Calculated properties

LDA gives La2AsO2 [I4/mmm, No. 139] a formation energy of -2.88 eV/atom. r²SCAN+rVV10 gives MnFrCl3 [P6_3/mmc, No. 194] (remark: not the ground state) a formation energy of -2.01 eV/atom. LDA predicts that CuCrSe4 [P2/m, No. 10] (remark: doubtful: it includes the strain energy of another functional's geometry) has a formation energy of -0.17 eV/atom. SevenNet-0 (machine-learned potential) predicts that TaMo3CN3 [P3m1] has a formation energy of -0.26 eV/atom. SCAN gives CdZn3Se2STe [Cm] (remark: doubtful: it includes the strain energy of another functional's geometry) a formation energy of -0.68 eV/atom. r²SCAN gives ordered Mg0.25Hg0.5Zn0.25Te [R3m, No. 160] a formation energy of -0.48 eV/atom. RPA@r²SCAN predicts that MnHf4 [I4/m, No. 87] has a formation energy of -0.03 eV/atom. r²SCAN+SOC predicts that Mg2CdSnS4 [R3m] (remark: doubtful: it includes the strain energy of another functional's geometry) has a formation energy of -1.09 eV/atom. HSE06+D3(BJ) predicts that BaS2O6 [R3, No. 146] has a formation energy of -1.88 eV/atom. PBEsol predicts that vanadium diboride [R-3m, No. 166] has a formation energy of -0.35 eV/atom. In experiments on VB2 (P6/mmm), the formation enthalpy is -212.1 kJ/mol (298 K, solute-solvent drop calorimetry). HSE06+D3(BJ) predicts that Sb4S3SeTe2 [R3m] has a formation energy of -0.22 eV/atom. rev-vdW-DF2 gives Bi2CuAgBa2 [P-6m2, No. 187] a formation energy of -0.59 eV/atom. r²SCAN predicts that Al6Ga2Mn [P-62m, No. 189] has a formation energy of -0.01 eV/atom. HSE06 gives PbLaCsF6 [P3, No. 143] a formation energy of -3.36 eV/atom. LDA gives PbGe3 [I-42d, No. 122] (remark: doubtful: it includes the strain energy of another functional's geometry) a formation energy of 0.15 eV/atom. SCAN gives PdCa2 [I4/mmm, No. 139] a formation energy of -0.53 eV/atom. SevenNet-0 (machine-learned potential) gives ordered Sn0.4Ge0.6 [C2/m, No. 12] a formation energy of 0.04 eV/atom. PBEsol gives CaMgSe2 [R-3m] a formation energy of -1.64 eV/atom. r²SCAN+rVV10 predicts that PbGe2Si2 [R3m, No. 160] has a formation energy of 0.24 eV/atom. PBEsol gives AlTl2AgF6 [Fm-3m, No. 225] a formation energy of -2.28 eV/atom. RPA@r²SCAN predicts that HfTiMoAg [P4mm] has a formation energy of -0.05 eV/atom. HSE06 predicts that MgRhRuTi [F-43m, No. 216] (remark: doubtful: it includes the strain energy of another functional's geometry) has a formation energy of -0.73 eV/atom. PBEsol predicts that Ga2AgNaS4 [I-4, No. 82] has a formation energy of -0.74 eV/atom. MACE-MPA-0 (machine-learned potential) gives Ag2RhTi [I4/mmm, No. 139] a formation energy of -0.16 eV/atom. revTPSS predicts that Cu2Pd [P-3m1, No. 164] (remark: doubtful: it includes the strain energy of another functional's geometry) has a formation energy of -0.04 eV/atom. r²SCAN+rVV10 gives AlNiRuNb [F-43m, No. 216] a formation energy of -0.46 eV/atom. r²SCAN predicts that HgZn4Te5 [R3m] has a formation energy of -0.48 eV/atom. LDA gives CaPtAl [P4/nmm] a formation energy of -0.95 eV/atom. r²SCAN predicts that marcasite-type nickel diarsenide has a formation energy of -0.29 eV/atom. MACE-MPA-0 (machine-learned potential) gives TiSiO4 [I-4m2] a formation energy of -2.93 eV/atom. PBEsol gives Fr2TiCl6 [Fm-3m] a formation energy of -1.90 eV/atom. PET-OMAD-S (machine-learned potential) predicts that Mg4S3Te [R3m] has a formation energy of -1.23 eV/atom.